DFT results

[DFT (r2SCAN)] Zr2Al2TeSe (P4mm, #99), under biaxial strain of +2% in the (110) plane: computed band gap = 0.00 eV
[DFT (PBEsol)] hexagonal gadox (P-3m1, #164), under biaxial strain of +1.5% in the (11-20) plane: strain perpendicular to the (11-20) plane = -1.214 %
[CHGNet 0.3.0 (machine-learned potential)] NiFeBaP2O8 (R3, #146): mean atomic volume = 12.8 A^3/atom
[DFT (r2SCAN)] TeSeO4 (Ima2, #46), under biaxial strain of -3% in the (100) plane: first-shell Te bond distance (max.) = 2.225 Å, strain perpendicular to the (100) plane = 0.310 %
[DFT (r2SCAN)] Sr2UZnO6 (Fm-3m): mean atomic volume = 14.0 A^3/atom
[r2SCAN+rVV10] MgHf2Ni4Al intermetallic (P-3m1, #164) (remark: doubtful: it includes the strain energy of another functional's geometry): formation enthalpy = -0.46 eV per atom
[DFT (r2SCAN)] H8NC3Cl (P2_1/c, #14), uniaxial strain ε = +2.4% along [010]: computed band gap = 6.06 eV
[TASK] magnesium zinc telluride (MgZn3Te4) (P-43m, #215): electron effective mass m* = 0.17 m₀
[hybrid DFT (HSE06)] Mo3Re5 intermetallic (P4/mmm, #123): computed band gap = 0.00 eV
[DFT (PBEsol)] MoGeO4 (P-42_1m, #113): electronic density of states near the Fermi level (within about 0.4 eV) = 0.368 states/eV per atom, spin polarization P close to the Fermi level = 14.08 %, highest spin moment of any atom = 1.158 Bohr magnetons
[DFT (r2SCAN)] barium zinc oxide (Ba2ZnO3) (Immm, #71), uniaxial strain ε = -1% along [100]: computed min. direct gap = 1.280 eV
[DFT (PBEsol)] tantalum vanadium germanide (TaV2Ge2) (P4/mbm, #127): reflectance at 589 nm = 53.20 %, n at 589 nm = 3.235, n at 193 nm = 2.104, extinction coefficient k at 193 nm = 2.686
[WC] SnHgAg2S2Te2 (Aem2, #39) (remark: doubtful: it includes the strain energy of another functional's geometry): formation enthalpy = -0.14 eV per atom
[PET-OMAD-S (machine-learned potential)] Sn7S2Se2Te3 (C2/m, #12), uniaxial strain ε = -1.5% along [100]: mean atomic volume = 27.3 A^3/atom
[DFT (PBEsol)] In3Al3P4As2 (P3m1): mean atomic volume = 23.6 A^3/atom
[HSE06+D3] C16H11ClO (P1, #1): mean atomic volume = 10.3 A^3/atom [experimental value: volume 10.22 Å³/atom (100 K, diffraction)]